DFT results

r2SCAN gives Hf$_{6}$FeAl$_{2}$ (P$\bar{6}$2m) a bulk modulus B of 117 GPa.
r2SCAN gives ScAl$_{35}$N$_{36}$ (P3m1) a bulk modulus B of 208 GPa.
r2SCAN gives LiBO$_{2}$ (lithium metaborate) (I$\bar{4}$2d) a bulk modulus B of 172 GPa.
r2SCAN predicts that KCaLaGd2Y2O5Cl6 (Cm) has a bulk modulus B of 30 GPa.
r2SCAN+rVV10 gives Cu3AsTe4 (P-43m) a bulk modulus B of 60 GPa.
r2SCAN predicts that Li$_{2}$LaFe$_{4}$As$_{4}$ (I4/mmm) has a bulk modulus B of 68 GPa.
r2SCAN gives YZr3C2O2 (R-3m) a bulk modulus B of 192 GPa.
r2SCAN gives YCuS$_{2}$ (Pnma) a bulk modulus B of 77 GPa.
r2SCAN gives Sc$_{2}$Be$_{2}$C$_{2}$S (R$\bar{3}$m) a bulk modulus B of 152 GPa.
r2SCAN+U gives AlMo(BO$_{3}$)$_{2}$ (R32) a bulk modulus B of 209 GPa.
r2SCAN+U gives MnVO$_{2}$ (R$\bar{3}$m) a bulk modulus B of 173 GPa.
r2SCAN predicts that LuZrO$_{3}$F (Pc) has a bulk modulus B of 160 GPa.
r2SCAN+rVV10 predicts that PbGeTe$_{2}$ (R3m) (no spin) has a bulk modulus B of 35 GPa.
r2SCAN+rVV10 predicts that SbAsTe$_{2}$Se (R3m) has a bulk modulus B of 33 GPa.
r2SCAN+U gives FePO4 (P-1) a bulk modulus B of 76 GPa. Measurements on FePO4 (P3121) find a bulk modulus of 24.2 GPa (high-pressure neutron powder diffraction).
r2SCAN gives Co3NiSi8 (Pm-3m) a bulk modulus B of 195 GPa.
r2SCAN gives La$_{3}$RuPb (Pnma) a bulk modulus B of 49 GPa.
r2SCAN+U predicts that Rb$_{3}$Cu$_{2}$O$_{5}$ (Cmcm) has a bulk modulus B of 23 GPa.
r2SCAN gives Fe2TiSi (Cmcm) a bulk modulus B of 244 GPa.
r2SCAN+U gives Mg$_{2}$Fe$_{3}$SbO$_{9}$ (P6$_{3}$/mcm) a bulk modulus B of 174 GPa.
PBEsol gives Ba$_{3}$Nb$_{2}$Mo$_{2}$O$_{12}$ (I$\bar{4}$2d) a bulk modulus B of 196 GPa.
r2SCAN+U predicts that BiWO$_{4}$ (P2$_{1}$/c) has a bulk modulus B of 97 GPa.
r2SCAN predicts that Nb$_{4}$V$_{3}$Mn$_{11}$ (P$\bar{3}$m1) has a bulk modulus B of 78 GPa.
r2SCAN gives Ca$_{4}$MgCdNiS$_{7}$ (R3m) a bulk modulus B of 71 GPa.
r2SCAN predicts that ZrTi3CrMn3Fe4 (Cm) has a bulk modulus B of 108 GPa.
r2SCAN predicts that Be2AlCN (P3m1) has a bulk modulus B of 217 GPa.
r2SCAN predicts that BaPbLa2Ni2Ru2O12 (R-3) has a bulk modulus B of 163 GPa.
r2SCAN gives Ta$_{2}$Mo$_{2}$C$_{3}$ (P4/nmm) a bulk modulus B of 321 GPa.
r2SCAN predicts that Ti$_{12}$W$_{16}$C$_{19}$ (R3m) has a bulk modulus B of 299 GPa.
r2SCAN+rVV10 gives LiMnAs (P4/nmm) a bulk modulus B of 45 GPa.
r2SCAN predicts that ScRhSi (Pnma) has a bulk modulus B of 159 GPa.
PBEsol gives LaFeZn$_{2}$Ga$_{4}$ (P$\bar{4}$m2) a bulk modulus B of 87 GPa.